Calculated properties

Experimentally, P (Cmce) has a volume of 19.03 Å³/atom (293 K, diffraction). With rev-vdW-DF2, we obtain for P (P4$_2$/mnm) a volume of 18.0 Å³ per atom. Calculations on sodium lanthanum titanium oxide (NaLaTi$_2$O$_6$) (P4/mmm) with AM05 (remark: doubtful) yield a hole mass (harmonic mean over directions) of 1.221 m_e. Calculations on barium strontium bismuth oxide (BaSr$_2$Bi$_2$O$_6$) (I4/mmm) with WC (remark: doubtful: it includes the strain energy of another functional's geometry) yield a formation energy of -2.05 eV per atom. With hybrid DFT (HSE06), we obtain for barium gadolinium selenide (BaGd$_2$Se$_3$) (C2/m) (+0.8% (100) biaxial strain) a density of states within about 0.4 eV of the Fermi level of 0.347 states/eV per atom, a largest spin moment on one atom of 7.172 μB, an energy relative to the unstrained cell of 1.080 meV/atom and a mean in-plane stress, positive in tension of 0.757 GPa. With DFT-LDA, we obtain for NaInBi intermetallic (P1) a calculated band gap of 0.00 eV. With DFT (PBEsol), we obtain for FePd3Cu (Cmcm) a calculated band gap of 0.00 eV. With DFT (r2SCAN), we obtain for Ti3Sn (Pm-3m) (+1.6% biaxial strain in the (001) plane) (remark: doubtful: the average over energy may be far from the value at the Fermi level itself, and can even change the other way) a density of states within about 0.2 eV of the Fermi level of 1.234 states/eV per atom. With MS-B86bl, we obtain for Sc3InO6 (R3) (remark: doubtful: it includes the strain energy of another functional's geometry) a formation energy of -2.94 eV per atom. With DFT (r2SCAN), we obtain for tetragonal MnFeZrGe₂ (I-4m2) (under biaxial strain of +3% in the (110) plane) a density of states within about 0.2 eV of the Fermi level of 0.472 states/eV per atom, a spin polarisation near the Fermi level of 11.62 % and a largest spin moment on one atom of 3.155 μB. With DFT (PBEsol), we obtain for Sr$_2$TeSeV$_4$O$_{16}$ (C2/m) (+1% uniaxial strain parallel to [100]) a volume of 15.2 Å³ per atom. With PET-OMAD-S+D3(BJ) (machine-learned potential), we obtain for In4Sb2Se9 (Cm) a formation energy of -0.41 eV per atom. With rSCAN, we obtain for Ag$_2$MgC$_2$O$_6$ (R-3) a volume of 10.9 Å³ per atom. Calculations on TlICl6 (R-3m) with SevenNet-l3i5 (machine-learned potential) yield a volume of 33.7 Å³ per atom. With DFT (PBEsol), we obtain for IrNi$_7$ intermetallic (Fm-3m) (+3% uniaxial strain parallel to [001]) a density of states within about 0.2 eV of the Fermi level of 1.812 states/eV per atom, a spin polarisation near the Fermi level of -48.44 %, a largest spin moment on one atom of 0.779 μB, an energy relative to the unstrained cell of 5.540 meV/atom and a uniaxial stress, positive in tension of 5.680 GPa. Calculations on magnesium cadmium zinc telluride (Mg$_2$CdZnTe$_4$) (I-42m) with SCAN+rVV10 yield a calculated band gap of 1.92 eV. Calculations on indium aluminum nitride (In$_3$Al$_2$N$_5$) (R-3m) with DFT (r2SCAN) yield a volume of 10.9 Å³ per atom.